First-principles data

K2HfF6 [C2/c] by GGA-PBE (remark: doubtful: it includes the strain energy of another functional's geometry) -> energy of formation -3.4 eV/atom
TiGeSi [C2/c] by GGA-PBE (remark: doubtful: it includes the strain energy of another functional's geometry) -> energy of formation -0.5 eV/atom
CaMgSi [P-6m2] by GGA-PBEsol -> energy of formation -0.3 eV/atom
Nb3Te4 [P63/m] by PET-OMAD-S (machine-learned potential) -> energy of formation -0.5 eV/atom
Hf3S5Te [R3], two-dimensional structure, 1-layer-thick film by PBE+D3(BJ) -> energy of formation -1.5 eV/atom
Pb2HfTiO6 [P4/mmm] by SevenNet-l3i5 (machine-learned potential) -> energy of formation -2.4 eV/atom
ZrTi2N3 [P-3m1] by PET-OMat-S (machine-learned potential) -> energy of formation -1.8 eV/atom
Ba4BiP [Cmcm] by MACE-MPA-0 (machine-learned potential) -> energy of formation -0.7 eV/atom
BaMoAsPO8 [Cm] by GGA-PBE (remark: doubtful: it includes the strain energy of another functional's geometry) -> energy of formation -2.0 eV/atom
ScIn2AlO6 [R3] by GGA-PBEsol -> energy of formation -2.4 eV/atom
Ga2AlPAs2 [Cm] by r²SCAN -> energy of formation -0.5 eV/atom
HfSSe [P3m1], two-dimensional structure, 1-layer-thick film by GGA-PBE (remark: doubtful: it includes the strain energy of another functional's geometry) -> energy of formation -1.5 eV/atom
Sb4SSe2Te3 [Cm] by PBE+D3 -> energy of formation -0.2 eV/atom
Cu2SeO5 [C2/m] by GGA-PBE -> energy of formation -0.5 eV/atom
SrSn4 [Cmcm] by r²SCAN (remark: doubtful: it includes the strain energy of another functional's geometry) -> energy of formation -0.3 eV/atom
Hg4SeS3 [Pmm2] by r²SCAN (remark: doubtful: it includes the strain energy of another functional's geometry) -> energy of formation -0.3 eV/atom
C54 TiSi2 by LDA -> energy of formation -0.6 eV/atom; vs experiment: formation enthalpy -171 kJ/mol (solute-solvent drop calorimetry)
Cd3InGaSnO8 [Cm] by GGA-PBE (remark: doubtful: it includes the strain energy of another functional's geometry) -> energy of formation -1.3 eV/atom
TiS2 [Pca21] by r²SCAN -> energy of formation -1.3 eV/atom; vs experiment: TiS2 (P-3m1): formation enthalpy -407 kJ/mol (powder, thermochemical tables of Kubaschewski et al.)
TlInTe5 [I-4] by GGA-PBEsol -> energy of formation -0.1 eV/atom
Sn4S6TeSe [R3m] by GGA-PBEsol -> energy of formation -0.4 eV/atom
Ru2GaP [P21] by GGA-PBE -> energy of formation -0.4 eV/atom
NbS2Br2 [C2/m] by PBE+D3(BJ) -> energy of formation -1.0 eV/atom
ReCoB [Pnma] by SevenNet-l3i5 (machine-learned potential) -> energy of formation -0.3 eV/atom